DFT results

Compound  Symmetry  Case  Theory  Remark  Result  expt.
L12 MnNi3  -  -  DFT (PBEsol)  -  lattice constant a 3.504 Å; density 8.913 g/cm³; mean distance to the nearest neighbour 2.478 Å  a = 3.59 Å (295 K)
L10 NiFe  -  at 1.5 GPa  MACE-MPA-0 (machine-learned potential)  without LO-TO splitting  highest zone-center phonon frequency 256 cm⁻¹  -
LiAg2Sn  P4/mmm, tetragonal  -  r2SCAN meta-GGA  -  density of states within about 0.4 eV of the Fermi level 0.303 states/eV per atom; energy relative to the Fm-3m order 45.33 meV/atom  -
Pb5C4Ge  R3m  -  DFT-LDA  -  density of states within about 0.2 eV of the Fermi level 0.190 states/eV per atom  -